Pmn21 Cu2CdGeS4(010) on P-3m1 Ge2Sb2Te5(0001) / r²SCAN+rVV10 / ideal work of separation 0.278 J/m2 / shortest interatomic distance across the interface 3.48 Å / potential step due to the interface dipole 0.0872 eV
ordered Mg0.25Zn0.75Te [#121] / r2SCAN / relative mass increase Δm/m_0 for the first Mg uptake step 10.0 %
film of TiSe2 (0001) (P-3m1) on GeS (100) (Pnma) / r²SCAN+rVV10 (remark: this method failed a lab check: work of separation) / ideal work of separation 0.354 J/m2
LaCrO3 (001) (Pnma)/AlP (110) (F-43m) junction / r²SCAN+rVV10 with HSE06 band edges / valence band offset of LaCrO3 with respect to AlP -1.77 eV / conduction band offset of LaCrO3 with respect to AlP 0.370 eV
Ba2SrO3 [P-3m1] / r2SCAN / K_0 81 GPa
film of RuAl (100) (Pm-3m) on NiF2 (100) (P4_2/mnm) / r²SCAN+rVV10 / shortest interatomic distance across the interface 1.81 Å / potential step due to the interface dipole -2.17 eV
film of TaN (100) (Fm-3m) on Na2Se (110) (Fm-3m) / r²SCAN+rVV10 (remark: this method failed a lab check: work of separation) / ideal work of separation 0.744 J/m2
P213 PtAl(111) on Pnma SrZnO2(001) / r²SCAN+rVV10 with HSE06 band edges (remark: this method failed a lab check: a barrier's change between two metals on one substrate) / n-type Schottky barrier 0.656 eV / p-type Schottky barrier 3.20 eV
film of CaZn2As2 (10-11) (P-3m1) on KCuO2 (010) (Cmcm), lattice match 2 / r²SCAN+rVV10 / ideal work of separation 0.282 J/m2 / shortest interatomic distance across the interface 1.99 Å / potential step due to the interface dipole 2.22 eV
film of SrCN2 (01-12) (R-3m) on WSe2 (0001) (P6_3/mmc), lattice match 2 / r²SCAN+rVV10 / ideal work of separation 0.352 J/m2 / shortest interatomic distance across the interface 3.28 Å / potential step due to the interface dipole -0.409 eV
P63/mmc Sr(10-11) on Pm-3m KZnF3(100) / r²SCAN+rVV10 / shortest interatomic distance across the interface 2.46 Å / potential step due to the interface dipole 1.75 eV
Sb(0001) on LaAlO3(10−14) (rhombohedral perovskite structure) / r²SCAN+rVV10 (remark: this method failed a lab check: a work of adhesion's change between two substrates) / ideal work of separation 0.390 J/m2 / adhesion energy W_ad (capped at twice the metal's surface energy) 0.394 J/m2
CuZn(110) on TiO2-ended SrTiO3(001) (cubic perovskite structure) / r²SCAN+rVV10 with HSE06 band edges / n-type Schottky barrier 0.394 eV
P-3m1 Sb2Te(0001) on P63/mmc LiO(10-10) / r²SCAN+rVV10 (remark: this method failed a lab check: work of separation) / ideal work of separation 0.223 J/m2
film of Ag (100) (Fm-3m) on Li3Sb (100) (Fm-3m) / r²SCAN+rVV10 (remark: this method failed a lab check: work of separation) / ideal work of separation 1.33 J/m2
Ge in the Ni matrix (T = 850 K) / r2SCAN / GB segregation free energy -0.365 eV / segregation energy at the most favorable site -0.467 eV / lattice volume expansion per solute atom 2.22 Å³
ferroelectric lithium metaniobate / r2SCAN / V/N 10.6 Å³ per atom; vs observed: volume = 10.62 Å³/atom (diffraction)
film of TiSi2 (021) (Cmcm) on Dy2O3 (110) (Ia-3) / r²SCAN+rVV10 (remark: this method failed a lab check: work of separation) / ideal work of separation 1.46 J/m2
monolayer arsenene on Ag(111) / r²SCAN+rVV10 / work of separation without relaxation 0.817 J/m2 / monolayer–substrate separation 2.58 Å / contact work function 4.56 eV / change in vacuum level upon adsorption of the 2D material -0.425 eV
CuNiTi [#107] / r2SCAN / shear modulus G 67 GPa / modulus of elasticity 178 GPa
film of NdZn (110) (Pm-3m) on Cu (100) (Fm-3m), lattice match 4 / r²SCAN+rVV10 / ideal work of separation 2.62 J/m2 / shortest interatomic distance across the interface 2.47 Å / contact potential difference (CPD) -1.12 eV
Fe2ScSi2(100) slab [#57] / r2SCAN (remark: may be polar) / surface energy 2.27 J/m2
AlSb (111)A (F-43m)/InP (111)B (F-43m) junction, lattice match 4 / r²SCAN+rVV10 with HSE06 band edges / valence band offset of AlSb with respect to InP 0.762 eV / conduction band offset of AlSb with respect to InP 0.935 eV
CeO2 (110) (Fm-3m)/BiFeO3 (11-20) (R3c) junction / r²SCAN+rVV10 with HSE06 band edges / valence band offset of CeO2 with respect to BiFeO3 -1.51 eV / conduction band offset of CeO2 with respect to BiFeO3 -1.41 eV